{"formula": "monoclinic Ba4CoFeN4", "sg": "P21/m, no. 11", "xc": "r2SCAN", "atomic volume [Å3/atom]": 23}
{"formula": "tetragonal In2Ge", "sg": "I-4m2, no. 119", "xc": "r2SCAN", "atomic volume [Å3/atom]": 25}
{"formula": "Sc3Ge2", "sg": "P63/mmc", "xc": "r2SCAN", "atomic volume [Å3/atom]": 23}
{"formula": "Cu2ZnO2", "sg": "Pca21", "xc": "r2SCAN", "atomic volume [Å3/atom]": 12}
{"formula": "trigonal Sb2Po", "sg": "P-3m1, no. 164", "xc": "r²SCAN+rVV10", "atomic volume [Å3/atom]": 33}
{"formula": "tetragonal Fe2GaB2", "sg": "I41/amd, no. 141", "xc": "r2SCAN", "atomic volume [Å3/atom]": 9}
{"formula": "trigonal SrZr2As3", "sg": "P-3m1, no. 164", "xc": "r2SCAN", "atomic volume [Å3/atom]": 23}
{"formula": "hexagonal NbSn2", "sg": "P6222, no. 180", "case": "nonmagnetic calculation", "experiment": "NbSn2 (Fddd): volume 22.12 Å³/atom (diffraction)", "xc": "r2SCAN", "atomic volume [Å3/atom]": 23}
{"formula": "monoclinic AuSiAs", "sg": "Cc, no. 9", "xc": "r²SCAN+rVV10", "atomic volume [Å3/atom]": 20}
{"formula": "rhombohedral LaYAl2O6", "sg": "R32, no. 155", "xc": "r2SCAN", "atomic volume [Å3/atom]": 11}
{"formula": "tetragonal ZnMoF5", "sg": "I-4, no. 82", "xc": "r²SCAN+U", "atomic volume [Å3/atom]": 14}
{"formula": "monoclinic W3N5", "sg": "Cm, no. 8", "xc": "r2SCAN", "atomic volume [Å3/atom]": 10}